Computed values

Nb1 Ta1 Te8 (space group P422, No. 89) / SCAN / atomic volume 30 A^3/atom
Al2 N1 P1 (space group R3m, No. 160) / MACE-MPA-0 (machine-learned potential) / atomic volume 15 A^3/atom
Sc3Te2Se2 (space group C2/m) / r2SCAN+rVV10 / atomic volume 25 A^3/atom
Cd4 S4 Te1 Zn1 (space group C2, No. 5) / r2SCAN meta-GGA / atomic volume 26 A^3/atom
HfPtPd2 (space group I4/mmm) / DFT (PBEsol) / atomic volume 16 A^3/atom
As1 Mn1 Pt5 (space group P4/mmm, No. 123) / DFT (PBEsol) / atomic volume 15 A^3/atom
Al1 As3 Ga4 N2 (space group Cm, No. 8) / DFT (PBEsol) / atomic volume 18 A^3/atom
Mg1 O2 Sn1 (space group Ama2, No. 40) / SevenNet-l3i5 (machine-learned potential) / atomic volume 18 A^3/atom
Fe3 V3 W2 Zr4 (space group R-3m, No. 166) / r2SCAN meta-GGA / atomic volume 16 A^3/atom
FeSi2 (space group P4/mmm) / DFT (PBEsol) / atomic volume 12 A^3/atom; vs observed: volume 12.47 Å³/atom (diffraction)
Ir1 Ni2 Sb6 (space group P-31m, No. 162) / r2SCAN meta-GGA / atomic volume 22 A^3/atom
C2 In1 Zn1 Zr4 (space group Amm2, No. 38) / DFT (PBEsol) / atomic volume 17 A^3/atom